Calculated properties

Q: What does HSE give for Sc₂S (P-3m1) (+2.4% uniaxial strain along [1-100])?
A: The volume per atom is 20.9 Å³/atom.

Task: estimate the GGA-PBEsol result for Al₃NPAs (Imm2).
Answer: volume per atom 17.0 Å³/atom

Task: estimate the r²SCAN result for VIrGe (F-43m).
Answer: volume per atom 16.2 Å³/atom

Q: What does GGA-PBEsol give for Ca₃SrTa₂O₉ (P6₃/m)?
A: The volume per atom is 14.6 Å³/atom.

Q: What does SevenNet-0+D3(BJ) (machine-learned potential) give for Cd2HgBe2S5 (R3m)?
A: The volume per atom is 20.6 Å³/atom.

Q: What does LDA give for SrSnBr₆ (Fm-3m)?
A: The volume per atom is 42.1 Å³/atom.

Q: What does HSE give for SrLaAgSn (F-43m)?
A: The volume per atom is 30.5 Å³/atom.

Task: estimate the LDA result for cubic cadmium telluride.
Answer: volume per atom 33.5 Å³/atom
In the lab, it shows a volume of 34.01 Å³/atom (diffraction).

Q: What does r²SCAN give for Ti₃W₂ (R-3m)?
A: The volume per atom is 16.4 Å³/atom.

Task: estimate the PET-OMat-S (machine-learned potential) result for RbCuTe (P-6m2).
Answer: volume per atom 31.7 Å³/atom

Task: estimate the GGA-PBEsol result for tungsten (Pm-3n).
Answer: volume per atom 15.9 Å³/atom
In the lab, W (Pm-3n) shows a volume of 16.42 Å³/atom (diffraction).

Task: estimate the r²SCAN result for Sr₂MgSe₃ (P-3m1).
Answer: volume per atom 27.2 Å³/atom

Q: What does r²SCAN give for In4Al2AsP5 (P3m1)?
A: The volume per atom is 24.3 Å³/atom.

Task: estimate the HSE result for gamma2′-AuCd.
Answer: volume per atom 18.9 Å³/atom
When it is measured, the volume is 18.27 Å³/atom (diffraction).

Q: What does r²SCAN give for Pb₂ZnSeTe₂ (I-4m2)?
A: The volume per atom is 37.9 Å³/atom.

Task: estimate the SevenNet-0 (machine-learned potential) result for Ta2CrFe (P4/mmm).
Answer: volume per atom 14.5 Å³/atom